Calculated properties

AlAsO4 (space group P3121), +1.5% biaxial strain in the (0001) plane | PBEsol | volume: 14.2 A^3/atom [observed: unstrained AlAsO4 (P3121): volume 13.66 Å³/atom (diffraction)]
Ta5NbS4 (space group Cmmm) | rVV10 | volume: 18.2 A^3/atom
KCuCl2 (space group I-42d), -0.75% biaxial strain in the (001) plane | MS1 | volume: 24.8 A^3/atom
rhombohedral BaTiO3 (space group R3m, no. 160) | rigid-ion Morse (force field) (remark: doubtful) | volume: 12.8 A^3/atom [observed: volume 12.83 Å³/atom (diffraction)]
orthorhombic Ag3Sn, +2% (001) biaxial strain | SCAN+rVV10 | volume: 18.7 A^3/atom [observed: unstrained Ag3Sn (Pmmn): volume 18.49 Å³/atom (diffraction)]
ordered ZnS0.5Se0.5 (space group P3m1, no. 156), under 2 GPa | PET-MAD-S 1.6+D3(BJ) (machine-learned potential) | volume: 20.3 A^3/atom
V4C3 (space group Cmmm) | PBEsol | volume: 9.7 A^3/atom
Y2C3N6 (space group C2/m) | LC-ωPBE | volume: 12.6 A^3/atom